Computed values

silver magnesium fluoride Ag3MgF6 (space group P21/c); r²SCAN; modulus of rigidity (G) 17 GPa; Young's modulus (Y) 47 GPa
β-K2SO4-type Rb2MoO4; HSE; calculated VBM–CBM gap 6.2 eV
copper indium telluride CuInTe2 (space group I-42d); HSE; calculated VBM–CBM gap 1.0 eV; vs experiment: band gap 0.95 eV (chalcopyrite, 298 K)
yttrium zinc telluride Y4ZnTe3 (space group Cmmm); r2SCAN+rVV10; modulus of rigidity (G) 34 GPa; Young's modulus (Y) 86 GPa
strontium calcium hafnium oxide Sr3CaHf4O12 (space group Pm); HSE; calculated smallest direct gap 5.91 eV
indium selenide In3Se (space group R-3m); r2SCAN+rVV10; elongation of the crystal's equilibrium form 1; flatness of the equilibrium crystal habit 1.06; Wulff-shape surface energy Σγ_hkl A_hkl/ΣA_hkl 0.45 J/m2; 5 nm particle formation energy -0.183 eV per atom; sphericity (Wulff construction) 0.94
copper gallium aluminum telluride Cu2GaAlTe4 (space group I-4); r2SCAN+rVV10; V/N 27 Å³/atom
CaAg6Sn2 intermetallic (space group R-3m); r2SCAN+rVV10; calculated VBM–CBM gap 0.0 eV
potassium lead oxide K6Pb2O5 (space group P-1); HSE; calculated smallest direct gap 3.09 eV; calculated SOC-corrected band gap 3.09 eV
B2 LuIr (space group Pm-3m); r²SCAN; bulk modulus B 160 GPa
Th2Ge (space group I4/mcm); r²SCAN; bulk modulus B 83 GPa
Bi8In3Nb4SbO28 (space group P2/m); HSE; formation enthalpy -1.7 eV per atom
scandium zirconium nitride Sc8ZrN6 (space group R-3); r²SCAN; V/N 14 Å³/atom
PbLa2Te4 (space group I-42d), (100) surface; r²SCAN (remark: perhaps lowered by a distortion); surface energy γ 0.5 J/m2
hafnium niobium boride HfNbB2 (space group Amm2), (001) surface plane; r²SCAN; surface energy γ 2.6 J/m2
chalcopyrite AgInSe2; HSE06+D3; calculated smallest direct gap 1.00 eV; calculated SOC-corrected band gap 0.94 eV; crystallographic density D_x 5.87 g cm⁻³; energy relative to competing phases -18 meV per atom; vs experiment: band gap 1.2 eV, band gap 1.2 eV (powder, optical band gap), density 5.81 g/cm³ (chalcopyrite, X-ray)